DFT results

Task: estimate the LC-ωPBE result for GeSi7 (Cm) (-0.8% biaxial strain in the (001) plane).
Answer: cell volume per atom 19.6 Å3/atom

Q: What does HSE06 give for Zn3CdSe2Te2 (R3m) (uniaxial strain ε = +0.75% along [11-20])?
A: The mean ε_trans is -0.215 %.

Q: What does GGA-PBEsol give for NiTa (P4/nmm)?
A: The K_0 is 230 GPa.

Task: estimate the r²SCAN result for ordered Mg0.2Cd0.8O (I-4) (uniaxial strain ε = -2.25% along [001]).
Answer: cell volume per atom 15.2 Å3/atom

Task: estimate the WC result for CrB-type vanadium monoboride (uniaxial strain ε = -2.4% along [010]).
Answer: min. optical phonon freq. at Γ (imag. as negative) 285.1 1/cm

Q: What does B1WC give for BiLiSr (P63/mmc)?
A: The cell volume per atom is 28.6 Å3/atom.

Q: What does GGA-PBEsol give for Mg2Si (Fm-3m)?
A: The formation enthalpy is -0.16 eV atom⁻¹.
Experimentally, it has a formation enthalpy of -67 kJ/mol.

Q: What does HISS give for ordered Sn0.0625Ge0.75Si0.1875 (P3m1) ((0001) plane strained biaxially by -1.5%)?
A: The calculated smallest valence-to-conduction band gap at the same k-point is 0.717 eV, the elastic strain energy is 6.657 meV atom⁻¹ and the mean in-plane stress σ_∥ (positive = tensile) is -3.292 GPa.

Task: estimate the r²SCAN50 result for BSi2P (I-42d).
Answer: calculated band gap 2.95 eV

Q: What does MS2 give for InGa3Ba (I4mm)?
A: The cell volume per atom is 24.1 Å3/atom.

Q: What does LDA give for CdPt3 (P4/mmm)?
A: The density of states N(E) averaged over approximately E_F ± 0.2 eV is 1.161 states/eV per atom and the average Fermi velocity is 3.414 10⁵ m/s.

Task: estimate the AM05 result for NiRuGe (P4/nmm).
Answer: net magnetic moment μ 0.16 μ_B/atom

Q: What does r²SCAN+D3(BJ) give for HgLiCl3 (C2/m) (remark: doubtful)?
A: The directionally averaged hole effective mass (harmonic mean) is 1.606 m_0.

Q: What does evGW0@r²SCAN give for GeZr2TiO8 (Cmm2)?
A: The calculated smallest valence-to-conduction band gap at the same k-point is 4.263 eV.

Q: What does LDA give for CaHgBr2 (R-3m) (remark: without LO-TO splitting)?
A: The highest optical phonon frequency at Γ is 258 1/cm.

Q: What does r²SCAN give for ordered Cd0.25Zn0.75Te (Pm)?
A: The total (electronic + ionic) dielectric constant is 10.4.

Q: What does r²SCAN give for Y3Pd2Zn (P4/mmm)?
A: The ρ_0λ along c is 23.26 10⁻¹⁶ Ω m².

Task: estimate the GGA-PBEsol result for SnPt2Rh (P4/mmm).
Answer: K_0 233 GPa

Task: estimate the r²SCAN result for ε-cobalt monosilicide (uniaxial strain ε = -2.4% along [110]).
Answer: elastic strain energy 6.805 meV atom⁻¹ and tension-positive uniaxial stress -8.756 GPa

Task: estimate the HSE06 result for Tl2PdF6 (Fm-3m).
Answer: calculated smallest valence-to-conduction band gap at the same k-point 3.703 eV

Q: What does LAK give for ordered Zn0.5Cd0.5N6 (P1)?
A: The calculated band gap is 3.51 eV.

Task: estimate the PET-OMat-S (machine-learned potential) result for AuCaSr2 (Amm2).
Answer: K_0 20 GPa

Task: estimate the PET-OMat-S (machine-learned potential) result for HgZn3S2Te2 (R3m).
Answer: G_VRH 19.29 GPa, E_VRH 50.82 GPa, elastic stiffness coefficient c11 70.12 GPa, elastic stiffness coefficient c12 29.29 GPa, elastic stiffness coefficient c13 31.15 GPa and elastic stiffness coefficient c33 98.76 GPa

Task: estimate the r²SCANh result for AgHg2InS4 (I-42m) (+2% uniaxial strain along [001]).
Answer: cell volume per atom 25.2 Å3/atom

Q: What does rVV10 give for LaFBrI (R3m)?
A: The min. optical phonon freq. at Γ (imag. as negative) is 73.23 1/cm.

Q: What does MACE-MPA-0+D3(BJ) (machine-learned potential) give for CsCuSe (Cmcm) (-1.2% uniaxial strain along [100])?
A: The cell volume per atom is 35.2 Å3/atom.

Task: estimate the HISS result for CuCo (Pm-3m).
Answer: density of states N(E) averaged over approximately E_F ± 0.2 eV 0.341 states/eV per atom, spin polarization near E_F -33.73 % and maximum atom-resolved spin moment 2.474 μ_B

Q: What does GGA-PBEsol give for AgAuSn (F-43m)?
A: The elastic stiffness coefficient c44 is 9.65 GPa, the direction-averaged Drude plasma frequency is 7.484 eV, the direction-averaged resistivity scaling figure of merit (ρ_0λ) is 9.929 10⁻¹⁶ Ω m², the Poisson's ratio (Voigt–Reuss–Hill average) is 0.463, the isotropic aggregate V_P is 3.032 km s⁻¹ and the v_t (polycrystal) is 0.794 km s⁻¹.

Q: What does r²SCAN give for SrIn2O4 (Pnma) (+1.6% biaxial strain in the (001) plane, other dimensions held)?
A: The elastic strain energy is 6.881 meV atom⁻¹ and the mean in-plane stress σ_∥ (positive = tensile) is 4.990 GPa.

Task: estimate the r²SCAN+SOC result for Au2ThRb2Te4 (C2/m).
Answer: formation enthalpy -1.03 eV atom⁻¹

Task: estimate the PET-OMat-S (machine-learned potential) result for Zn4Mn (Im-3m) (remark: not the ground state).
Answer: formation enthalpy 0.27 eV atom⁻¹

Q: What does SevenNet-l3i5 (machine-learned potential) give for CdRbKFCl3 (Imm2) (remark: doubtful: the cell and its end members may not have kept one structure)?
A: The ΔE_mix vs. Immm Rb2CdFCl3 and Immm K2CdFCl3 is 0.661 meV atom⁻¹.